Q: What does r2SCAN+rVV10 give for As2Te3 (space group Cm)?
A: The exfoliation energy is 19.3 meV/Å².

Q: What does r2SCAN+rVV10 give for ZnLaSb₂ (space group P4/nmm)?
A: The volume is 26.1 Å³/atom.

Q: What does DFT (r2SCAN) give for KAl(SO4)2 (space group P-3)?
A: The net moment is 0.00 μB/atom.

Task: estimate the DFT (r2SCAN) result for CdAuMg (space group P-62m).
Answer: shear modulus 24 GPa and Young's modulus 65 GPa

As measured, ZnIn2S4 (R3m) has a volume of 22.65 Å³/atom (diffraction).
Q: What does r2SCAN+rVV10 give for ZnIn2S4 (space group P21/m)?
A: The volume is 22.9 Å³/atom.

Task: estimate the r2SCAN+rVV10 result for RbTe (space group P-62m).
Answer: density 3.79 g/cm³, energy above competing phases 31 meV/atom and cohesive energy 2.67 eV/atom

Q: What does DFT (r2SCAN) give for Ta₂CN (space group R3m)?
A: The energy of formation is -0.90 eV/atom.

Q: What does r2SCAN+U give for CoLi₃O₄ (space group Pmn2₁)?
A: The calculated band gap is 1.51 eV.

Task: estimate the DD-r2SCANH with spin-orbit coupling result for CsCrO3F (space group Cc).
Answer: calculated band gap 6.81 eV

Task: estimate the DFT (r2SCAN) result for Sn₂ReVAs₂ (space group P2₁/m).
Answer: net moment 0.00 μB/atom

Task: estimate the DFT (r2SCAN) result for RbSiF5 (space group Pna21).
Answer: energy of formation -3.39 eV/atom

Task: estimate the DFT (PBE) result for Li₁₂Si₃B₂ (space group R-3m).
Answer: energy of formation -0.16 eV/atom